Calculated properties

Co<sub>2</sub>PdNi<sub>3</sub> (space group No. 12) was studied in r2SCAN+rVV10, where its total magnetic moment per atom equals 1.1 μB per atom. Within TM, Cr<sub>4</sub>Fe (space group No. 12) is found to have a total magnetic moment per atom of 0.4 μB per atom. a (100)-oriented Np<sub>2</sub>Ni<sub>2</sub>In surface (space group No. 127) (3.5 Å thick film) was studied in vdW-DF2 (remark: not the ground state), where its total magnetic moment per atom equals 1.7 μB per atom. a (100)-oriented CaMnRuSi<sub>2</sub> surface (space group No. 119) (7.9 Å thick film) was studied in BEEF-vdW, where its total magnetic moment per atom equals 0.6 μB per atom. Within PBEsol+SOC, CrCoB (space group No. 69) is found to have a total magnetic moment per atom of 0.3 μB per atom. Mn6Al2GaB6 (space group C2/m) was studied in DFT-r2SCAN (remark: doubtful: the cells may be in different spin or electronic states, so their differences needn't come from the stated change), where its total magnetic moment per atom equals 0.2 μB per atom. Within v2-sregTM, an ultrathin sheet of Mn<sub>2</sub>SnS<sub>6</sub> (space group No. 12) (2-layer-thick film) is found to have a total magnetic moment per atom of 0.7 μB per atom. Within DFT (LDA), VSnS<sub>4</sub> (space group No. 31) is found to have a total magnetic moment per atom of 0.1 μB per atom. The (100) surface of ZnVO3 (space group Pnma) (5.1 Å film) was studied in DFT-HSE06, where its total magnetic moment per atom equals 0.2 μB per atom. A (001) film of CrPd4 (about 8 Å thick) was studied in DFT-r2SCAN (remark: not the ground state), where its total magnetic moment per atom equals 0.7 μB per atom. A (100)-oriented film of potassium trifluoromanganate (thickness of about 9 Å, with substitution of the outermost F by Br) was studied in DFT (LDA), where its total magnetic moment per atom equals 1.0 μB per atom. Within HSE12s, a (001)-oriented FePt<sub>2</sub> surface (space group No. 139) (22.6 Å thick film) is found to have a total magnetic moment per atom of 1.3 μB per atom. Within HSE06+D3(BJ), HfVS<sub>2</sub>Se<sub>2</sub> (space group No. 8) is found to have a total magnetic moment per atom of 0.2 μB per atom. Within DFT-r2SCAN, a (001)-oriented film of NiPt (thickness: approx. 8 Å) is found to have a total magnetic moment per atom of 0.7 μB per atom. Within r2SCAN-L, dirubidium chromium tetrachloride (space group No. 139) is found to have a total magnetic moment per atom of 0.6 μB per atom. The (100) surface of ZrMnPt2 (space group I-4m2) (3.9 Å film) was studied in vdW-DF-C09, where its total magnetic moment per atom equals 1.1 μB per atom. An ultrathin sheet of MnFeS<sub>2</sub> (space group No. 115) (2-layer-thick film) was studied in HSE06+D3(BJ), where its total magnetic moment per atom equals 1.8 μB per atom. Co<sub>2</sub>FeSi (space group No. 221) was studied in MS-PBEl, where its total magnetic moment per atom equals 1.4 μB per atom. Measurements on Co2FeSi (Fm-3m) find a saturation moment per atom of 1.45 μB (polycrystal, 4.2 K, SQUID magnetometry). Mn<sub>2</sub>CoNi<sub>3</sub>Au<sub>2</sub>N (space group No. 42) was studied in DFT (LDA), where its total magnetic moment per atom equals 0.9 μB per atom. Within DFT-PBEsol, a (100) film of ZrCo2P2 (about 7 Å thick (on the ordered crystal's own axes)) is found to have a total magnetic moment per atom of 0.0 μB per atom. HfTe8TiVZr (space group Cm) was studied in HSE06+D3(BJ), where its total magnetic moment per atom equals 0.1 μB per atom. Within DFT-r2SCAN, Ni8Te (space group I4/mmm) is found to have a total magnetic moment per atom of 0.4 μB per atom. a (11-20)-oriented MnFeCoNi surface (space group No. 156) (4.9 Å thick film) was studied in DFT-r2SCAN, where its total magnetic moment per atom equals 2.4 μB per atom. MnAsSe (space group No. 14) was studied in DFT (LDA), where its total magnetic moment per atom equals 0.3 μB per atom.